Computed values

PBE+U predicts that V4Mn2O9F3 in Amm2, #38 has a max. atomic spin moment ms of 3.960 μ_B.

DFT (PBE) predicts that zinc telluride in P6_422, #181 (+2.25% (0001) biaxial strain) has a cell volume per atom of 27.4 Å3/atom. Experimentally, unstrained ZnTe (F-43m) has a volume of 28.22 Å³/atom (diffraction).

DFT (PBE) predicts that GaVC2 in P3m1 has an a of 3.303 Å, a unit cell dimension c of 15.53 Å, a ρ of 4.912 g/cc, a ⟨dNN⟩ of 1.919 Å, a shortest center-to-vertex distance in the C coordination polyhedron of 1.832 Å and a distance from C to its farthest first-shell neighbor of 2.138 Å.

r2SCAN meta-GGA predicts that ZrSn2PtSe8 in C2/m (remark: doubtful) has a harmonic average of the effective mass of holes over crystal directions of 0.668 mₑ.